| crystal | space group | system | expt. | functional | remark | result |
|---|---|---|---|---|---|---|
| Li2Cu3Zn | R-3m | - | - | DFT (r2SCAN) | - | net spin moment 0.00 μB/atom |
| neodymium(III) sulfide (Nd₂S₃) | Pnma | (010) facet, atoms: as cut, against: water | - | r²SCAN+rVV10 | 4f levels left out | semilocal IP 4.21 eV; semi-local DFT electron affinity (EA) 3.29 eV; CBM energy above the H⁺/H₂ level at pH 7 (non-hybrid DFT) 0.74 eV; semilocal DFT driving force for water oxidation at pH 7 -1.05 eV; lower of the HER and OER driving forces at pH 7 without a hybrid functional -1.05 eV |
| anosovite-type tantalum(V) nitride | - | - | formation enthalpy -849.8 kJ/mol (powder, high-temperature oxide melt drop solution calorimetry) | the RPA on formation and cohesion (on r²SCAN's orbitals) | - | compound formation energy from RPA total energies -1.06 eV per atom; E_coh (RPA) 7.07 eV per atom |
| Tl₂₄MgHg₇Br₄₀ | I4̄m2 | - | - | HSEsol | - | net spin moment 0.00 μB/atom |
| Tc₃Fe₉Co | P1 | (021) facet | - | DFT (r2SCAN) | - | surface energy per unit area 2.72 J/m2 |
| TiSn2O6 | P42/mnm | (100) surface | - | DFT (r2SCAN) | - | surface energy per unit area 1.24 J/m2 |
| Sr₇Ag₈Be(AsO₄)₈ | P1 | - | - | hybrid DFT (HSE06) | - | net spin moment 0.00 μB/atom |
| orthorhombic SiAs2 | Pbam | - | - | DD-r²SCANH with spin-orbit coupling | - | minimum direct energy gap less the fundamental gap with the dielectric-dependent hybrid DD-r²SCANH 0.14 eV |
| NiCo₈Rh₁₅S₃₂ | C2/m | - | - | hybrid DFT (HSE06) | - | heat of formation -0.78 eV per atom |
| La₃Pd₂Cu₃ | Cmcm | (021) facet | - | DFT (r2SCAN) | - | work function Φ 2.92 eV |
| SrCd₂Sb₂ | P3̄m1 | (101̄2) facet | - | r²SCAN+rVV10 | - | surface energy per unit area 0.61 J/m2 |
| BaYCuTe3 | Cmcm | - | - | DD-r²SCANH with spin-orbit coupling | - | minimum direct energy gap less the fundamental gap with the dielectric-dependent hybrid DD-r²SCANH 0.39 eV |
| Bi₂MoO₆ | Cmce | (021) facet | - | DFT (r2SCAN) | perhaps lowered by a distortion | surface energy per unit area 0.54 J/m2 |
| KSi2BO6 | P212121 | - | volume 12.23 Å³/atom (diffraction) | DFT (r2SCAN) | - | atomic volume 12.2 A^3/atom |
| ReGe₂ | Pnma | (111) facet | - | DFT (r2SCAN) | - | work function Φ 4.74 eV |
| BaSnO₂ | P2₁/c | - | - | r²SCANh | - | net spin moment 0.00 μB/atom |
| 1T-nickel ditelluride | P3̄m1 | (0001) facet, spin-unpolarized | work function 4.5 eV (single crystal, (0001) face, 300 K, low-energy cutoff in two-photon photoemission) | r²SCAN+D4 | - | work function Φ 4.66 eV |
| half-Heusler MgNiSb | - | - | - | r²SCAN+rVV10 | - | shear modulus G 52 GPa; E-modulus 132 GPa |
| SrLa2Sc2O7 | I4/mmm | - | - | derived from a search for surface states (r²SCAN) | may differ on a face or cut of like energy | semi-local surface gap normalised to the bulk value, Eg,surf/Eg,bulk 96 % |
| Ag₃Au₅ | Cmmm | - | - | r²SCAN+rVV10 | - | bulk modulus B 145 GPa |
| VRh4Pt4 | I4/mmm | - | - | DFT (r2SCAN) | - | shear modulus G 134 GPa; E-modulus 346 GPa |
| Zr₃IrN | Cmcm | - | - | DFT (r2SCAN) | - | heat of formation -1.27 eV per atom |
| Y₂AsSe | P4/mmm | - | - | DFT (r2SCAN) | - | heat of formation -1.97 eV per atom |
| Hf₂CuSi₂ | C2/m | - | - | DFT (r2SCAN) | - | shear modulus G 100 GPa; E-modulus 250 GPa |
| monoclinic indium vanadate | C2/m | - | - | DFT-PBEsol | - | net spin moment 0.00 μB/atom |
| GdCoSi | Pnma | - | - | DFT (r2SCAN) | - | mean formation energy of a set of vacancies 1.76 eV |
| Gd₃Ta₁₂SbO₃₆ | Cm | - | - | DFT (r2SCAN) | the magnetic order is undecided | largest atom-resolved magnetic moment 6.89 μB; net magnetization 0.12 T; energy advantage of parallel spin alignment over the best alternative arrangement 0.0 meV per magnetic atom |
| SrZn₂As₂ | P3̄m1 | - | - | hybrid DFT (HSE06) | - | calculated direct gap Eg^dir 1.10 eV; theoretical density 5.40 g/cm^3; signed distance to the hull of all other phases (positive above) -96 meV per atom |
| Li₂BaTe₂ | I4/mmm | - | - | DFT (r2SCAN) | - | heat of formation -1.53 eV per atom |
| Ca₇ScTa₃₂O₈₈ | P312 | - | - | DFT (r2SCAN) | - | heat of formation -3.20 eV per atom |
| BaZnOTe | P63mc | - | - | evGW0 from r²SCAN | - | smallest direct gap from eigenvalue self-consistent GW0 3.65 eV |
| La4Ir | Pbcm | - | - | DFT-PBEsol | - | net spin moment 0.00 μB/atom |